DFT results

Hg2ZnSeTe2(010) [Cm, #8], slab thickness = 6.6 Å
functional: HSE03
calculated bandgap energy: 1.6 eV

RbHoS2 [R-3m, #166]
functional: HSE06
remark: not the ground state
magnetic moment: 1.0 Bohr magnetons per atom

CaSrZnBi2 [Cmc21, #36]
functional: GW (G0W0 from HSE06)
calculated bandgap energy: 0.3 eV

U2Co2Al(100) [P4/mbm, #127], slab thickness = 10.5 Å
functional: GAM
remark: doubtful
N(E) within ~0.2 eV of EF: 1.903 states/eV per atom
DOS spin polarization near EF: 60.64 %
highest spin moment of any atom: 2.873 μ_B

CdZn4S2Te3(010) [Cm, #8], slab thickness = 6.2 Å
functional: HISS
E_vac − E_CBM: 3.3 eV

high-pressure UO3(100), slab thickness = 10.4 Å
functional: r2SCAN+rVV10
calculated lowest direct bandgap: 2.000 eV
expt.: bulk UO3 (P21): band gap = 2.17 eV (experimental value quoted from Idriss)

Pd2AgSe4 [Fd-3m], neutral Ag-on-Se antisite, 56-atom cell
functional: PBEsol
N(E) within ~0.4 eV of EF: 0.498 states/eV per atom

tetragonal Fe2B, Cd at the Fe position (Cd_Fe), substitution level 1/16
functional: PBEsol+DMFT
largest persistent d-electron local moment in the paramagnet: 1.316 μ_B
largest instantaneous d-electron local moment: 2.132 μ_B

Ti3NbC2N2 [R3m, #160]
functional: vdW-DF3-opt1
remark: doubtful: it includes the strain energy of another functional's geometry
ΔHf: -1.4 eV atom⁻¹

TiNiAl2, slab model of the (001) surface, film thickness ~12 Å, plane indexed on the ordered lattice
functional: r2SCAN
work function: 4.1 eV

tetragonal YOCl [P4/nmm]
functional: r2SCAN
atomic volume: 17 Å3/atom
expt.: volume = 16.75 Å³/atom (diffraction)

IrSn2 [Fm-3m, #225], Be at the Sn position (Be_Sn), doped with 6.25% beryllium
functional: PBEsol
N(E) within ~0.4 eV of EF: 0.474 states/eV per atom

Cs2KIrF6(110) [Fm-3m, #225], slab thickness = 12.8 Å
functional: HISS
calculated lowest direct bandgap: 4.470 eV

Ir8Te3S9 [P1, #1]
functional: r2SCAN
atomic volume: 18 Å3/atom

Ca5ZnPb3 [P63/mcm, #193]
functional: PBEsol
ΔHf: -0.5 eV atom⁻¹

BaCa(001) [P4/nmm, #129], slab thickness = 9.0 Å
functional: PBEsol
N(E) within ~0.2 eV of EF: 1.746 states/eV per atom